compound & space group & system & experimental value & functional & remark & result \\
\hline
Al$_{3}$B$_{5}$N$_{8}$ & Pmm2, #25 & - & - & rev-vdW-DF2 & - & computed smallest direct gap 3.020 eV \\
TiW & Cmmm, #65 & +3% uniaxial strain along [010] & - & DFT (PBE) & - & volume 16.3 Å³/atom \\
Al2B4N3P3 & Cm & -1% biaxial strain in the (001) plane & - & DFT-LDA & - & density of states within about 0.4 eV of the Fermi level 0.090 states/eV per atom \\
ordered GaP$_{0.25}$As$_{0.5}$Sb$_{0.25}$ & Cm, #8 & on the lattice of In4PAs2Sb & - & DFT (PBEsol) & - & mean distance to the nearest neighbour 2.589 Å; mean distance from the Ga site to its 4 nearest neighbours 2.661 Å \\
GaAlCO & P63mc & - & - & DFT (PBE) & - & mean electron effective mass 0.23 m_e \\
TiVO$_{4}$ & Pnc2, #30 & -2.4% biaxial strain in the (100) plane & - & DFT (PBEsol) & - & density of states within about 0.4 eV of the Fermi level 0.425 states/eV per atom; spin polarisation near the Fermi level 90.59 %; largest spin moment on one atom 0.933 μB; energy relative to the unstrained cell 14.85 meV/atom; mean in-plane stress, positive in tension -10.01 GPa \\
ordered In$_{0.5}$Ga$_{0.5}$As$_{0.5}$Sb$_{0.5}$ & P3m1, #156 & - & - & DFT (PBE) & - & lattice constant a 4.371 Å; lattice constant c 7.264 Å; density 5.267 g/cm³; mean distance to the nearest neighbour 2.656 Å; shortest distance from As to its first shell of neighbours 2.623 Å; longest distance from As to its first shell of neighbours 2.679 Å \\
TaPtS4 & P2/m & - & - & PBE+D3(BJ) & - & volume 19.1 Å³/atom \\
HfZrO4 & P-4m2 & at 16 GPa & - & DFT (PBE) & - & computed band gap 4.33 eV \\
Mn$_{2}$CoNi & Pmmm, #47 & +0.75% biaxial strain in the (100) plane & - & DFT (PBE) & - & density of states within about 0.4 eV of the Fermi level 1.261 states/eV per atom; largest spin moment on one atom 2.620 μB; energy relative to the unstrained cell -0.631 meV/atom; mean in-plane stress, positive in tension 1.341 GPa \\
LiBiF6 & R-3 & - & - & DFT (PBEsol) & - & formation energy -2.18 eV/atom \\
zinc-blende GaAs & F-43m & -4.5% uniaxial strain along [111] & unstrained GaAs (F-43m): volume 22.59 Å³/atom (diffraction) & revPBE & - & volume 23.8 Å³/atom \\
pyrophanite (MnTiO3) & R-3 & +2.25% shear strain between [1-100] and [11-20] & - & DFT (PBE) & doubtful & hole mass (harmonic mean over directions) 3.715 m_e \\
AgO$_{4}$I & I$\bar{4}$2m, #121 & - & - & PBE+D3(BJ) & doubtful & elastic constant C44 8.54 GPa; Poisson's ratio (Hill average) 0.382 \\
Sc$_{2}$InN$_{3}$ & P$\bar{3}$m1, #164 & -1.2% biaxial strain in the (0001) plane & - & DFT (PBE) & - & lattice constant a 3.208 Å; lattice constant c 7.894 Å; density 5.825 g/cm³; mean distance to the nearest neighbour 2.253 Å; shortest distance from N to its first shell of neighbours 2.235 Å; longest distance from N to its first shell of neighbours 2.317 Å \\
Au$_{3}$Ag$_{2}$In$_{2}$Sn$_{2}$ & Imm2, #44 & -2.25% biaxial strain in the (100) plane & - & DFT (PBE) & - & volume 23.4 Å³/atom \\
In$_{6}$PNAs$_{4}$ & Pmm2, #25 & +1.2% biaxial strain in the (001) plane & - & PET-OMat-S (machine-learned potential) & - & volume 26.7 Å³/atom \\
Ca$_{2}$In$_{3}$As$_{3}$ & P4mm, #99 & - & - & DFT (PBEsol) & - & density of states within about 0.2 eV of the Fermi level 0.281 states/eV per atom \\
Ru$_{2}$CuNi & Pmmm, #47 & -1.5% biaxial strain in the (001) plane & - & PET-OMat-S (machine-learned potential) & - & volume 12.6 Å³/atom \\
NaBa$_{4}$Bi$_{3}$O & I4/mcm, #140 & - & - & MACE-MPA-0 (machine-learned potential) & - & formation energy -1.25 eV/atom \\
ordered CdS$_{0.75}$Se$_{0.25}$ & R3m, #160 & +2% biaxial strain in the (0001) plane & - & PBE+D3(BJ) & - & mean electron effective mass 0.09 m_e \\
MgCd$_{2}$Se$_{3}$ & P2$_{1}$, #4 & +1% uniaxial strain along [010] & - & vdW-DF & - & hole mass (harmonic mean over directions) 0.371 m_e \\
S & P3$_{2}$21, #154 & - & S (orthorhombic S8, Fddd): highest zone-centre phonon 470 cm⁻¹ (powder, Raman) & PET-OMAD-S+D3(BJ) (machine-learned potential) & without LO-TO splitting & highest zone-center phonon frequency 491 cm-1 \\
Cu2MnGaTe4 & I-4 & - & - & PET-OMat-S (machine-learned potential) & - & shear modulus (Hill average) 13.38 GPa; Young's modulus (Hill average) 36.70 GPa; elastic constant C11 58.22 GPa; elastic constant C12 42.11 GPa; elastic constant C13 41.79 GPa; elastic constant C33 59.89 GPa \\
ordered Ge$_{1.5}$Sn$_{1.5}$N$_{4}$ & R$\bar{3}$m, #166 & -1% biaxial strain in the (11-20) plane & - & SevenNet-l3i5 (machine-learned potential) & - & volume 11.8 Å³/atom \\
monoclinic ZnWO$_{4}$ & - & +0.75% uniaxial strain along [100] & - & HSE06@PBE & - & computed band gap 4.77 eV \\
ordered GaSe$_{0.75}$S$_{0.25}$ & P3m1, #156 & - & - & HSE06 hybrid DFT & - & computed smallest direct gap 1.795 eV \\
Ir$_{4}$Ga$_{3}$Si & Im$\bar{3}$m, #229 & - & - & DFT (PBE) & - & density of states within about 0.2 eV of the Fermi level 0.715 states/eV per atom \\
LiTaRu$_{2}$ & Fm$\bar{3}$m, #225 & on the lattice of LiWRu2 & - & r2SCAN meta-GGA & - & elastic constant C44 70.15 GPa; Poisson's ratio (Hill average) 0.353; longitudinal speed of sound in a polycrystal 5.297 km/s; transverse speed of sound in a polycrystal 2.525 km/s; elastic Debye temperature 354.2 K \\
Ba$_{2}$PdO$_{3}$ & Immm, #71 & - & a = 3.836, b = 4.08, c = 13.335 Å (diffraction, on the paper's own axes) & r2SCAN meta-GGA & - & lattice constant a 3.844 Å; lattice constant b 4.104 Å; lattice constant c 13.31 Å; density 6.784 g/cm³; mean distance to the nearest neighbour 2.258 Å; shortest distance from Pd to its first shell of neighbours 2.052 Å \\
tetragonal PtS & - & +1.8% shear strain between [110] and [001] & - & DFT (PBEsol) & - & energy relative to the unstrained cell 0.524 meV/atom; shear stress 0.510 GPa \\
BaPtAl & P-6m2 & - & - & LAK & - & density of states within about 0.2 eV of the Fermi level 0.880 states/eV per atom \\